Sc6Zr2O in C2/m, compare: mixture
functional: LDA
band gap calculated within the local density approximation: 0.00 eV

Al5C3N in P63mc, compare: mixture
functional: LDA
band gap calculated within the local density approximation: 0.78 eV
measured: Al5C3N (alloy, P63/mmc): band gap = 2.2 eV

C15 LaRu2 in Fd-3m, compare: mixture
functional: LDA
band gap calculated within the local density approximation: 0.00 eV
measured: band gap = 0 eV (Laves, a metal, no gap)

Ag3AuGa in Pnma, compare: mixture
functional: LDA
band gap calculated within the local density approximation: 0.00 eV

Cr4Al13Si4 in F-43m, compare: mixture
functional: LDA
band gap calculated within the local density approximation: 0.00 eV